Simulation summary

BeZnSi2P4 (No. 82)
functional: evGW0 from r²SCAN
Eg^dir (evGW₀): 2.24 eV

Sr6GaN5 (No. 193)
functional: evGW0 from r²SCAN
Eg^dir (evGW₀): 1.35 eV

In4SnS8 (No. 160)
functional: evGW0 from r²SCAN
Eg^dir (evGW₀): 1.83 eV
observed: In4SnS8 (cubic, Fd-3m): optical gap 2.08 eV (powder, 298 K, diffuse reflectance Tauc plot)

Li5YS4 (No. 71)
functional: evGW0 from r²SCAN
Eg^dir (evGW₀): 4.63 eV

Mg5ZnO6 (C2/m)
functional: evGW0 from r²SCAN
Eg^dir (evGW₀): 7.51 eV

rutile SnO2 (P42/mnm)
functional: evGW0 from r²SCAN
Eg^dir (evGW₀): 3.53 eV
observed: band gap 3.47 eV (298 K)

Al4SiC4 (No. 186)
functional: evGW0 from r²SCAN
Eg^dir (evGW₀): 3.01 eV
observed: smallest direct gap 3.2 eV (hexagonal wurtzite-type Al4SiC4, phase modulated spectroscopic ellipsometry)

wolframite-type ScNbO4
functional: evGW0 from r²SCAN
Eg^dir (evGW₀): 5.91 eV
observed: optical gap 4.8 eV (from a fit with excitons, not a Tauc plot, at room temperature, by diffuse reflectance, on a powder)